DFT results

cubic intermetallic MnZn (110) in Pm-3m, No. 221 (8.3 Å thick film) was studied in LDA, where its density of states within about 0.2 eV of the Fermi energy equals 1.009 states/eV per atom, its spin polarisation in the vicinity of the Fermi level equals -60.06 % and its max. atomic spin moment ms equals 3.087 μB.
Within LDA, orthorhombic In2PBr in Pmn2_1, No. 31 is found to have a G_Hill of 12.20 GPa, an aggregate Young's modulus Y (VRH) of 30.65 GPa and a ν (Hill average) of 0.256.
Within PET-OMat-S+D3(BJ) (machine-learned potential), the (010) surface of Sc4AlN5 in Immm (6.6 Å film) is found to have a γ_surf of 1.63 J/m^2.
cubic intermetallic TaW3 (110) in Fm-3m, No. 225 (9.0 Å thick film) was studied in GGA-PBEsol, where its work function equals 4.78 eV.
Within GGA-PBEsol, a (111)-oriented slab of intermetallic La3Mg (~12 Å thick) is found to have a work function of 3.19 eV.
A neutral Cd-site vacancy (V(Cd)) (site 6 of 6) in trigonal Cd6SSe4Te in P3m1, No. 156 (36 atoms per supercell) was studied in revPBE+D3(BJ) (remark: doubtful: the moment doesn't fit the electron count, so bands are partly filled on this k-mesh), where its total magnetization of the cell equals 0.609 μB and its max. atomic spin moment ms equals 0.195 μB.
trigonal titanium chromium selenide TiCrSe2 (10-10) in P-3m1, No. 164 (12.7 Å thick film) was studied in GGA-PBE, where its γ_surf equals 0.45 J/m^2.
Within GGA-PBE, tetragonal calcium nickel silicide CaNi2Si2 (100) in I4/mmm, No. 139 (8.0 Å thick film) is found to have an average distance from each atom to its closest neighbor of 2.407 Å, a slab thickness d between the centres of the outermost atoms of 6.204 Å and a closest atom–atom distance of 2.241 Å.
A sheet of WMoO6 in Pmn21 (2 layers) was studied in HSE06@PBE, where its calculated smallest valence-to-conduction band gap at the same k-point equals 3.782 eV.
Within SevenNet-l3i5 (machine-learned potential), HfTiGe2Si2 in C2 is found to have a wavenumber of the lowest-lying optical phonon at the Brillouin zone centre (negative if imaginary) of 99.22 cm⁻¹.
monoclinic bismuth indium selenide BiInSe3 in P2_1/m, No. 11 was studied in PET-OMat-S+D3(BJ) (machine-learned potential), where its E_f equals -0.45 eV atom⁻¹.
monoclinic Hf4Zr2C3N3 in C2/m, No. 12 was studied in LDA, where its mass density equals 11.49 g/cc, its average distance from each atom to its closest neighbor equals 2.252 Å, its a equals 12.10 Å, its lattice constant b equals 3.175 Å, its lattice parameter c equals 7.694 Å and its conventional unit-cell parameter β equals 107.6 °.
Within GGA-PBE, monoclinic cadmium zinc oxide CdZn3O4 in Cm, No. 8 is found to have an a of 12.36 Å, a lattice constant b of 3.352 Å and a lattice parameter c of 11.73 Å.
InAl2N3 in Cmc21 was studied in GGA-PBEsol, where its mass density equals 4.891 g/cc, its average distance from each atom to its closest neighbor equals 1.931 Å, its a equals 3.233 Å, its lattice constant b equals 17.15 Å, its lattice parameter c equals 5.163 Å and its average distance between In and its 4 nearest neighbours equals 2.130 Å.
A two-dimensional crystal of rhombohedral SrPbPI in R3m, No. 160 (1 layer thick) was studied in rev-vdW-DF2 (remark: doubtful), where its ionization energy equals 6.28 eV.
Within GGA-PBE, monoclinic zirconium titanium nitride ZrTiN2 in C2/m, No. 12 is found to have an a of 10.40 Å, a lattice constant b of 3.138 Å, a lattice parameter c of 5.451 Å and a conventional unit-cell parameter β of 99.98 °.
Within GGA-PBEsol, orthorhombic sodium manganese chloride Na2MnCl4 in Pbam, No. 55 is found to have an a of 6.897 Å, a lattice constant b of 11.76 Å, a lattice parameter c of 3.810 Å, a mass density of 2.608 g/cc, an average distance from each atom to its closest neighbor of 2.579 Å and a closest atom–atom distance of 2.454 Å. Measurements on it find a = 6.93, b = 11.86, c = 3.86 Å (diffraction, on the paper's own axes) and a density of 2.54 g/cm³ (Sr2PbO4 type, single crystal, X-ray density).
Within HSE, neutral Hf on the Ti site (Hf(Ti)) in a sheet of hafnium titanium sulfide HfTiS4 (36 atoms per supercell) is found to have an ionization energy of 6.68 eV.
Sn on the Al site (Sn(Al)) in tetragonal intermetallic Pt2CuAl in P4/mmm, No. 123 (with 12.5% tin) was studied in GGA-PBE, where its a equals 3.996 Å, its lattice parameter c equals 3.594 Å, its ⟨d⟩ from the doped site to its 12 NNs equals 2.788 Å and its relative variation of the volume per atom equals 1.743 %.
SnGe in F-43m was studied in PET-OMAD-S (machine-learned potential), where its mean atomic volume equals 28.5 Å^3/atom.
Within GGA-PBE, rhombohedral Al2CTe (11-20) in R3m, No. 160 (10.8 Å thick film) is found to have an EA of 3.97 eV.
Within vdW-DF-C09, trigonal InGaNSb (11-20) in P3m1, No. 156 (7.8 Å thick film) (remark: doubtful: it includes the strain energy of another functional's geometry) is found to have a γ_surf of 0.36 J/m^2.
Within PET-OMAD-S (machine-learned potential), monoclinic GeSiN2O (010) in Cm, No. 8 (4.5 Å thick film) is found to have a γ_surf of 2.08 J/m^2.
Within LDA, hexagonal Na3Sb (0001) in P6_3/mmc, No. 194 (4.7 Å thick film) is found to have a calculated VBM–CBM gap of 0.54 eV. Experimentally, bulk Na3Sb (α, P63/mmc) has a band gap of 1.1 eV.
The (010) surface of TiVO4 in Cmmm (6.4 Å film) was studied in LDA, where its work function equals 5.31 eV.
Within GGA-PBE, the (001) surface of β-SnF2 in P212121 (16.5 Å film) (remark: doubtful: the cells may differ in a second way, such as a distortion that only some of them made, so their differences needn't come from the stated change) is found to have an ionization energy of 5.69 eV.
rhombohedral Cd2SSe (11-20) in R3m, No. 160 (6.3 Å thick film) was studied in PET-OMAD-S+D3(BJ) (machine-learned potential), where its γ_surf equals 0.62 J/m^2.
Within r²SCAN, a two-dimensional crystal of rhombohedral Sb2Te3 (1 layer thick) is found to have an EA of 4.15 eV.
Within PET-OMat-S+D3(BJ) (machine-learned potential), orthorhombic magnesium zinc oxide MgZn3O4 in Amm2, No. 38 is found to have a mean atomic volume of 12.6 Å^3/atom.
Within GGA-PBEsol, Al4Sb2AsP in P-42m is found to have a conduction-band effective mass of 0.16 m_e.
O on the N site (O(N)) (site 2 of 2) in beta-Si3N4 in P6_3/m, No. 176 (with 12.5% oxygen) was studied in GGA-PBEsol, where its a equals 7.744 Å, its lattice parameter c equals 2.896 Å, its ⟨d⟩ from the doped site to its 3 NNs equals 1.819 Å and its relative variation of the volume per atom equals 2.514 %.
Within r²SCAN, a neutral Ti-site vacancy (V(Ti)) (next to 6 N) in rhombohedral Zr2Ti2CN3 in R3m, No. 160 (32-atom host supercell, chemical potentials taken from the elemental phases) is found to have an energy of formation of 3.51 eV.